r2SCAN+rVV10 predicts that SrCaSb4 in P-1 has a computed band gap of 0.00 eV.

LDA predicts that 3R-copper gallium oxide has a volume of 10.6 Å³ per atom. In the lab, it shows a volume of 11.32 Å³/atom (diffraction).

PBEsol gives orthorhombic Zn2MgSe2Te in Imm2 a formation energy of -0.71 eV per atom.

EAM (force field) gives tetragonal PdW8 in I4/mmm (remark: without LO-TO splitting) a highest zone-center phonon of 206 cm⁻¹.

r2SCAN+rVV10 gives V2In in I4/mmm (-1.5% uniaxial strain along [001]) a resistivity times mean free path, ρλ (in the basal plane) of 8.716 10⁻¹⁶ Ω m², a resistivity times mean free path, ρλ (along c) of 46.37 10⁻¹⁶ Ω m², an energy relative to the unstrained cell of 1.890 meV/atom and a uniaxial stress, positive in tension of -2.656 GPa.

r2SCAN gives tetragonal SrBa3Cl4Br4 in I4mm a highest zone-centre vibration of the computed cell of 173.9 cm⁻¹ and an energy of mixing from SrClBr and BaClBr in the P4/nmm structure of 4.635 meV/atom.

r2SCAN+D3(BJ)-ATM predicts that PdF4 in Fdd2 (+2.4% biaxial strain in the (001) plane, other dimensions held) has a lowest optical phonon at the zone centre (negative if imaginary) of 54.49 cm⁻¹.

PBEsol gives trigonal Os3As2 in P-3m1 (applied [0001]–[11-20] shear of +4.5%) a computed band gap of 0.00 eV.

r2SCAN predicts that tetragonal PdPtNi2 in P4/mmm has a magnetic moment of 0.63 μB per atom.

r2SCAN predicts that trigonal Zr4Ge2CN in P-3m1 (at the lattice parameters of Zr4Sn2CN) has a density of states within about 0.2 eV of the Fermi level of 0.381 states/eV per atom.

HSE06 gives RbKNaP in P63mc a lowest optical phonon at the zone centre (negative if imaginary) of 52.51 cm⁻¹.

PET-MAD-S 1.6 (machine-learned potential) predicts that monoclinic NbTa2AsP2 in Cc has a shear modulus (Hill average) of 102.2 GPa, a Young's modulus (Hill average) of 255.1 GPa, a highest zone-centre vibration of the computed cell of 383.2 cm⁻¹, an energy of mixing from Nb3AsP2 and Ta3AsP2 in the Fdd2 structure of 0.889 meV/atom, a Poisson's ratio (Hill average) of 0.248 and a longitudinal speed of sound in a polycrystal of 5.516 km/s.